First-principles data

PBE+U predicts that CsVSi<sub>2</sub>O<sub>6</sub> (space group Pmn2<sub>1</sub>) has a length of lattice vector a of 7.648 angstrom, a lattice parameter b of 4.666 angstrom and a c lattice constant of 8.958 angstrom.
PET-OMat-S+D3(BJ) (machine-learned potential) predicts that Cs<sub>2</sub>Cd<sub>3</sub>N<sub>2</sub>Se (space group P6/mmm) has a mean atomic volume of 36.1 Å3/atom.
PET-MAD-S 1.6 (machine-learned potential) predicts that Ti<sub>3</sub>Cr<sub>3</sub>S (space group Cm) (under biaxial strain of +0.8% in the (010) plane) has an E<sub>strained</sub> − E<sub>unstrained</sub> of 1.185 meV/atom and a mean in-plane stress σ<sub>∥</sub> (positive = tensile) of 1.712 GPa.
PBEsol gives AgCu<sub>3</sub>Pd<sub>2</sub>Sn<sub>2</sub> (space group R3m) a DOS within ~0.2 eV of E<sub>F</sub> of 0.330 states/eV per atom.
PBEsol gives LuTaO4 (space group P-4m2) (at 6 GPa) a length of lattice vector a of 3.502 angstrom, a crystal density of 11.03 g/cm^3, an avg. NN distance r<sub>NN</sub> of 2.064 angstrom, a shortest bond length from O to its first coordination sphere of 2.011 angstrom, a d<sub>max</sub> from O to its first coordination shell of 2.508 angstrom and a volumetric change of -2.799 %. In the lab, LuTaO4 (phase not stated) at ambient pressure shows a density of 9.75 g/cm³.
PW91 predicts that MgPbF6 (space group P4/mmm) (at 1.5 GPa) has a DOS within ~0.2 eV of E<sub>F</sub> of 0.324 states/eV per atom.
PBE gives BiFeO<sub>3</sub> (space group R3m) a mean atomic volume of 13.3 Å3/atom. When BiFeO3 (R3c) is measured, the volume is 12.46 Å³/atom (298 K, diffraction).
r2SCAN gives Ba<sub>2</sub>FeNbO<sub>6</sub> (space group P4/mmm) (remark: not the ground state) a DOS within ~0.2 eV of E<sub>F</sub> of 0.148 states/eV per atom, a spin polarization near the Fermi level of -55.31 % and a maximum site-projected spin moment of 4.000 Bohr magnetons.
SevenNet-0 (machine-learned potential) gives ScTiCo<sub>4</sub> (space group F-43m) (remark: without LO-TO splitting) a maximum zone-center phonon frequency (no LO-TO splitting) of 380 cm-1.
LDA gives Rb2Cs2PCl (space group R-3m) a ΔH<sub>f</sub> of -0.84 eV atom⁻¹.
PBE gives Li<sub>4</sub>NbO<sub>4</sub> (space group I4/m) (under biaxial strain of +3% in the (001) plane, other dimensions fixed) a DOS within ~0.2 eV of E<sub>F</sub> of 0.030 states/eV per atom.
PBE predicts that Ge<sub>3</sub>Si<sub>11</sub> (space group Imm2) (uniaxially strained by +3% along [100]) (remark: doubtful: the gap is so narrow that the bands may be inverted) has a hole eff. mass (directional harmonic avg.) of 0.201 m_e.
PET-OMAD-S+D3(BJ) (machine-learned potential) predicts that Cu<sub>2</sub>Ga<sub>2</sub>S<sub>3</sub>Se (space group C2) has a lowest ω<sub>opt</sub>(Γ) (< 0 if imaginary) of 64.02 cm-1.
r2SCAN predicts that a freestanding sheet of WMoSe<sub>4</sub> has an IP of 5.45 eV.
PBEsol gives delta-WN (uniaxial [1-100] strain of +1%, laterally clamped) a DOS within ~0.2 eV of E<sub>F</sub> of 0.501 states/eV per atom, a mean Fermi speed of 7.174 10⁵ m/s, an E<sub>strained</sub> − E<sub>unstrained</sub> of 2.014 meV/atom and a uniaxial stress σ (positive in tension) of 6.586 GPa.
r2SCAN predicts that InGaO3 (space group R3c) has a mean atomic volume of 11.0 Å3/atom. In experiments on InGaO3 (P63/mmc), the volume is 11.42 Å³/atom (diffraction).
PBE predicts that RbAlO2 (space group Pna21) (-2% biaxial strain in the (001) plane) has a mean atomic volume of 15.8 Å3/atom. When unstrained RbAlO2 (Fd-3m) is measured, the volume is 15.47 Å³/atom (diffraction).
r2SCAN gives InSc<sub>2</sub>N<sub>3</sub> (space group I4/mmm) (using the YSc<sub>2</sub>N<sub>3</sub> cell parameters) a theoretical energy gap of 1.01 eV.
PBEsol predicts that TiTaO<sub>4</sub> (space group Cmmm) has a DOS within ~0.2 eV of E<sub>F</sub> of 0.541 states/eV per atom, a spin polarization near the Fermi level of 36.42 % and a maximum site-projected spin moment of 0.384 Bohr magnetons.
PBEsol predicts that CdZn<sub>3</sub>S<sub>4</sub> (space group Pm) (under biaxial strain of -1.6% in the (100) plane) has a static dielectric constant κ of 8.9.
PBE predicts that CeCuSiH (space group P-3m1) has a lowest ω<sub>opt</sub>(Γ) (< 0 if imaginary) of 107.3 cm-1.
rev-vdW-DF2 gives Sc<sub>2</sub>InGaO<sub>6</sub> (space group P-3m1) (under biaxial strain of +0.8% in the (0001) plane) a theoretical min. direct gap of 2.084 eV.
PBEsol gives In2PAs (space group P213) (remark: doubtful: it includes the strain energy of another functional's geometry) a ΔH<sub>f</sub> of -0.09 eV atom⁻¹.
PBE gives TaSbO<sub>5</sub> (space group I4mm) a ΔH<sub>f</sub> of -1.85 eV atom⁻¹.
PBE predicts that PbGe<sub>3</sub> (space group P-4m2) (using the SnGe<sub>3</sub> cell parameters) has an avg. NN distance r<sub>NN</sub> of 2.554 angstrom and an average distance from the Pb site to its 4 nearest neighbors of 2.689 angstrom.
PBE predicts that GeSiO<sub>4</sub> (space group Cmmm) (under biaxial strain of +1.5% in the (001) plane, other dimensions fixed) (remark: without LO-TO splitting) has a maximum zone-center phonon frequency (no LO-TO splitting) of 817 cm-1.
r2SCAN predicts that Ba<sub>2</sub>ZrTiO<sub>6</sub> (space group Pmm2) has a d<sub>max</sub> from Ba to its first coordination shell of 3.005 angstrom.
PBEsol gives 6H-ZnSe (uniaxially strained by -1.5% along [1-100]) an avg. transverse strain ε<sub>T</sub> of 0.454 %.
PBE predicts that Ni<sub>2</sub>GeSi (space group P2<sub>1</sub>/m) (under biaxial strain of +2% in the (001) plane, other dimensions fixed) has a DOS within ~0.4 eV of E<sub>F</sub> of 0.293 states/eV per atom.
PBEsol predicts that BaSrZrTiO<sub>6</sub> (space group Pmm2) (under biaxial strain of +4.5% in the (001) plane) has a theoretical energy gap of 2.03 eV.
PBE predicts that 4H-SiC (under biaxial strain of +1.5% in the (0001) plane) has a conduction-band effective mass of 0.34 m_e. In experiments on unstrained SiC (4H, P63mc), the electron mass is 0.4 m_e (per valley with 3 valleys, used for Richardson constant on (0001)).
WC predicts that Ta<sub>4</sub>WZr<sub>2</sub>C<sub>7</sub> (space group Cm) (remark: doubtful: it includes the strain energy of another functional's geometry) has a ΔH<sub>f</sub> of -0.72 eV atom⁻¹.